DFT results

compound; symmetry; system; functional; volume [Å³ per atom]; measured
tetragonal CaRhN; P4/mmm, no. 123; -; rev-vdW-DF2; 16; -
monoclinic BaSrMgB2S6; Cm, no. 8; +2% biaxial strain parallel to (100); r2SCAN; 23; -
monoclinic ZrTiV10; C2/m, no. 12; -; r²SCAN+SOC; 14; -
hexagonal Sc6CuP2; P-62m, no. 189; -; PET-OMat-S (machine-learned potential); 19; -
cubic RuPd3; Pm-3m, no. 221; -; r²SCAN+rVV10; 14; -
triclinic H2ScBr5; P1, no. 1; -; rVV10; 26; -
orthorhombic Li2TaNbO6; Amm2, no. 38; +0.5% biaxial strain parallel to (001); PBEsol; 14; -
CaAuZn2Sn; Fmm2; -; PET-OMAD-S (machine-learned potential); 21; -
rhombohedral strontium hexafluorotitanate (SrTiF6); R-3m, no. 166; -; PBEsol; 13; -
tetragonal Sr5SSe4; I4/mmm, no. 139; -; MACE-MPA-0 (machine-learned potential); 31; -
CsKAg2ZrS4; P2; -1.2% biaxial strain in the (010) plane; PBEsol; 26; -
trigonal ZrVBr6; P-31m, no. 162; at 4.5 gigapascals; SevenNet-l3i5+D3(BJ) (machine-learned potential); 25; -
tetragonal BaIrNiAs2; I-4m2, no. 119; -; AM05; 20; -
Au4CuGaAs; P4/mmm; -; r²SCAN+SOC; 17; -
Ti3Rh; Pm-3n; -; HISS; 15; -
orthorhombic SrCaGa2; Amm2, no. 38; -; WC; 27; -
tetragonal Zr2SiAsTe2; P-4m2, no. 115; -; rVV10; 24; -
rhombohedral NaGaIn2I6; R-3, no. 148; -; r²SCAN+SOC; 40; -
MgZrCuAg; F-43m; -; r2SCAN; 18; -
monoclinic Sb3InSe2S2Te2; Cm, no. 8; -; PET-OMat-S+D3(BJ) (machine-learned potential); 27; -
BaMoO4; P21/m; -; HSE06; 18; BaMoO4 (I41/a): volume = 16.67 Å³/atom (298 K, diffraction)
beta-W-type Nb3In; -; +1% biaxial strain parallel to (110); r²SCAN+SOC; 19; unstrained Nb3In (Pm-3n): volume = 18.64 Å³/atom (diffraction)
LiBO2; I-42d; -; r²SCAN+D3(BJ)-ATM; 7; LiBO2 (P21/c): volume = 9.26 Å³/atom (diffraction)
hexagonal Mn3Sn; P63/mmc, no. 194; -; r2SCAN; 16; volume = 15.77 Å³/atom (diffraction)
rhombohedral In6AlP6Sb; R3m, no. 160; -; HSE06; 26; -
tetragonal Ag8Al; I4/mmm, no. 139; +1.5% biaxial strain parallel to (110); r²SCAN+SOC; 17; -
orthorhombic Hf2TaMo3; Cmm2, no. 35; -; r²SCAN+SOC; 18; -
trigonal Hf2CN4; P-3m1, no. 164; -; r²SCAN+SOC; 12; -
AgAuCl4; C2/c; -1% biaxial strain in the (001) plane; r²SCAN+D3(BJ)-ATM+SOC; 24; unstrained AgAuCl4 (C2/c): volume = 24.88 Å³/atom (diffraction)
fcc gold; -; -3% [001] uniaxial strain; HISS; 17; unstrained Au (Fm-3m): volume = 16.96 Å³/atom (diffraction)
tetragonal Ga3BP4; P-4m2, no. 115; +2.25% biaxial strain parallel to (001); MACE-MPA-0+D3(BJ) (machine-learned potential); 18; -
trigonal Ba2CaS3; P-3m1, no. 164; -; PBEsol; 29; -